First-principles data

ordered Ge₀.₅Si₀.₅O₂ in No. 47 by GGA-PBEsol => hole effective mass (harmonic mean over directions) 1.297 m_0
B11 TiAg in No. 129, Zr-for-Ti substitution (Zr_Ti), 1 in 16 by GGA-PBEsol => average DOS within approximately ±0.4 eV of the Fermi level 0.581 states/eV per atom
Ba₂Rh in No. 136 by HSE => average DOS within approximately ±0.2 eV of the Fermi level 0.871 states/eV per atom
Sc5SnTe5 in C2/m, (100) surface, 12.2 Å film by r2SCAN+SOC (remark: doubtful: it includes the strain energy of another functional's geometry) => γ_surf 1.0 J m-2
BaBi₂O₆ in No. 162, (101̄1) facet, 7.4 Å film by LDA => γ_surf 0.8 J m-2
InGaAlTe3 in Cm by HSE06+D3 => computed band gap 1.8 eV
ordered CaIr₂Ga₁.₅Al₀.₅ in No. 115, neutral Ga vacancy (V_Ga) (4-fold site), 30-atom cell, from the pure elements by PET-OMat-S (machine-learned potential) => defect formation energy 2.0 eV
LiHAlPO₅ in No. 2, neutral Al vacancy (V_Al) (site 2 of 2), 36-atom cell by MGGAC => net spin magnetization integrated over the cell 2.999 μB
ordered PbS₀.₅Se₀.₃₇₅Te₀.₁₂₅ in No. 2, neutral S vacancy (V_S) (site 2 of 2), 32-atom cell by HSE => computed largest gap near E_F 0.454 eV, computed energy of the lowest unoccupied state relative to the highest occupied state 0.454 eV
Ti4MoIr5 in P4/mmm, (101) surface, 8.5 Å film by GGA-PBEsol => γ_surf 2.9 J m-2
ordered CdSn₀.₅Ge₀.₅P₂ in No. 82 by r²SCAN => computed largest gap near E_F 1.006 eV, computed energy of the lowest unoccupied state relative to the highest occupied state 1.006 eV
ordered PbSe₀.₅Te₀.₅ in No. 31 by HSEsol => computed direct band gap 0.921 eV [experimental value: PbSe0.5Te0.5 (alloy, Fm-3m): band gap = 0.3 eV (300 K, optical gap)]
SrMg₂PtGa, slab cut parallel to the (100) plane, about 9 Å thick by GGA-PBEsol => work function 3.4 eV
NaBC in No. 194, (112̄0) facet, 8.4 Å film by LDA => computed band gap 1.2 eV
RhPt₅Zn₆ in No. 10, neutral Zn vacancy (V_Zn) (next to 6 Pt, 2 Rh and 4 Zn), 24-atom cell by GGA-PBEsol => average DOS within approximately ±0.4 eV of the Fermi level 0.354 states/eV per atom
Y2SnN in R-3m, neutral Sn vacancy, 28-atom cell by r²SCAN => mean outward relaxation of the nearest neighbours around the defect -0.074 Å, maximum change in position of a host atom 0.181 Å
CaScSb in I4/mmm by r2SCAN-L => average DOS within approximately ±0.2 eV of the Fermi level 1.079 states/eV per atom
Ta₃Pt₄, slab cut parallel to the (110) plane, about 7 Å thick, with Ti for the outermost Ta by HSE => average DOS within approximately ±0.2 eV of the Fermi level 0.331 states/eV per atom
PdSe6I2 in P-1, sheet, 2 layers by HSE06+D3 => mean distance to the closest neighbouring atom 2.411 Å, separation of the outermost nuclei along the surface normal 10.97 Å, mean spacing of neighbouring layers 6.803 Å
Pb3Sn2SeTe4 in I4/mmm by HISS => computed band gap 0.4 eV
CoAg in P3m1, (11-20) surface, 4.0 Å film by GGA-PBEsol => magnetic moment 0.9 μ_B/atom
NbFeB4 in P6/mmm, neutral Fe vacancy, 24-atom cell by r²SCAN => mean outward relaxation of the nearest neighbours around the defect -0.012 Å, maximum change in position of a host atom 0.032 Å
CsClF in No. 139 by GGA-PBEsol => frequency of the lowest Γ-point optical mode (negative values denote imaginary frequencies) 35.98 cm^-1
BaSiTe3 in P-1, (010) surface, 7.7 Å film by vdW-DF2 (remark: doubtful: it includes the strain energy of another functional's geometry) => γ_surf 0.3 J m-2
Li2BaCaP2 in P-3m1 by LDA (remark: doubtful: it includes the strain energy of another functional's geometry) => formation energy from the elements -1.0 eV/atom
FePt₂ in No. 189, (101̄0) facet, 19.1 Å film by r2SCAN+rVV10 (remark: doubtful: it includes the strain energy of another functional's geometry) => γ_surf 2.3 J m-2
MgIn2SnO6 in R3, neutral Mg-on-Sn antisite, 40-atom cell by GGA-PBEsol => net spin magnetization integrated over the cell 1.999 μB, largest on-site spin moment 0.199 μB
ScNiPt₄ in No. 65 by r²SCAN (remark: doubtful: the cell and its end members may not have kept one structure) => ScNi₅–ScPt₅ mixing energy (P6/mmm endmembers as reference) -85.05 meV/atom
KAg₂VO₄ in No. 121, (100) facet, 14.5 Å film by HISS => computed direct band gap 3.369 eV
V₂SeS₃H₂ in No. 6 by r2SCAN+D3(BJ) => hole effective mass (harmonic mean over directions) 1.809 m_0, median photon energy of the optical transitions 3.700 eV, VSe₂H–VS₂H mixing energy (R3m endmembers as reference) -0.544 meV/atom
ordered Hf₀.₂₅Zr₀.₇₅S₁.₅Se₀.₅ in No. 8 by mBEEF (remark: doubtful: it includes the strain energy of another functional's geometry) => formation energy from the elements -1.6 eV/atom
Sn₂HgS₃ in No. 139, (100) facet, 3.9 Å film by GGA-PBEsol => ionization potential (IP) 5.4 eV